| crystal | symmetry | case | method | remark | formation energy [eV per atom] | experiment |
|---|---|---|---|---|---|---|
| yttrium aluminum germanide (YAl2Ge2) | P-3m1 | - | DFT-PBEsol | - | -0.46 | - |
| Co2PdPtNi4 | P2/m | 1 + 1 superlattice | PET-OMat-S (machine-learned potential) | - | 0.02 | - |
| YAlSi | Cmcm | - | rSCAN | doubtful: it includes the strain energy of another functional's geometry | -0.70 | - |
| cesium potassium cadmium antimonide (CsK3Cd4Sb4) | P2/m | - | DFT-PBEsol | doubtful: it includes the strain energy of another functional's geometry | -0.35 | - |
| Y2Al2SiGe | Amm2 | 1/1 superlattice | DFT-PBE | - | -0.66 | - |
| intermetallic Co2Pt3PdNi2 | Pmm2 | - | DFT-PBE | - | -0.04 | - |
| TiVCo4Sn2 | P4/mmm | 1 + 1 superlattice | rSCAN | doubtful: it includes the strain energy of another functional's geometry | -0.25 | - |
| WS2 | - | sheet | PET-MAD-S 1.6 (machine-learned potential) | doubtful: it includes the strain energy of another functional's geometry | -0.93 | - |
| HfZrCN | P3m1 | 1/1 superlattice | PET-MAD-S 1.6 (machine-learned potential) | - | -1.43 | - |
| rutile NbO2 | - | - | DFT (LDA) | doubtful: it includes the strain energy of another functional's geometry | -2.90 | formation enthalpy = -797 kJ/mol (rutile type) |
| niobium sulfide (NbS2) | - | free-standing 2D crystal | DFT (LDA) | - | -1.20 | - |
| intermetallic HfTiPdZn | P4mm | 3/3 superlattice | DFT-PBEsol | - | -0.39 | - |
| ZrTaCP | P4/mmm | - | LAK | doubtful: it includes the strain energy of another functional's geometry | -0.49 | - |
| Mn2CuCoSn2 | P-6m2 | - | DFT-PBE | - | 0.07 | - |
| OsAsP | P2/m | 1 + 1 superlattice | PET-OMat-S (machine-learned potential) | - | -0.32 | - |
| ZrSSe | I212121 | - | DFT-PBE | - | -1.15 | - |
| ordered CoGe0.5Si0.5 | P2_1/m | - | SCAN | doubtful: it includes the strain energy of another functional's geometry | -0.32 | - |
| wurtzite ZnSe | P6_3mc | - | DFT (r2SCAN) | doubtful: it includes the strain energy of another functional's geometry | -0.84 | ZnSe (F-43m): formation enthalpy = -170 kJ/mol (give or take 0.022, at room temperature, by oxide-melt solution calorimetry) |
| europium cadmium arsenide (EuCd2As2) | P-3m1 | - | MACE-MPA-0 (machine-learned potential) | - | -0.64 | - |
| intermetallic Ti2FeNiSn2 | P-4m2 | 1/1 superlattice | PET-OMat-S (machine-learned potential) | - | -0.32 | - |
| ZnSnO3 | R3m | - | DFT-PBEsol | - | -1.48 | - |
| In2GaP2As | Imm2 | - | PBE+D2 | doubtful: it includes the strain energy of another functional's geometry | -0.12 | - |
| MoNi3 | Pmmn | - | MACE-MPA-0 (machine-learned potential) | - | -0.10 | - |
| TaNb3As2P2 | Pmm2 | - | DFT-PBE | doubtful: it includes the strain energy of another functional's geometry | -0.79 | - |
| strontium zinc fluoride (SrZnF4) | P4/mmm | - | DFT-PBEsol | - | -2.97 | - |
| europium indium germanide (EuIn2Ge2) | P4mm | - | PET-OMat-S (machine-learned potential) | - | -0.18 | - |
| TiSiC2 | P6_3mc | - | DFT-PBEsol | - | -0.07 | - |
| cobalt nickel germanide (CoNiGe4) | R-3m | - | DFT-PBEsol | - | -0.23 | - |
| titanium aluminum gallium carbide (Ti4AlGaC2) | P-3m1 | 2/2 superlattice | DFT-PBEsol | - | -0.80 | - |
| tantalum antimonide (Ta3Sb) | Pm-3n | - | DFT-PBE | - | -0.08 | - |
| iridium platinum cobalt silicide (IrPtCo2Si4) | Pm | 2/2 superlattice | DFT-PBEsol | doubtful: it includes the strain energy of another functional's geometry | -0.67 | - |
| Ti2MoWSe2S2 | P3m1 | 1/1 superlattice | PET-OMAD-S (machine-learned potential) | - | -0.76 | - |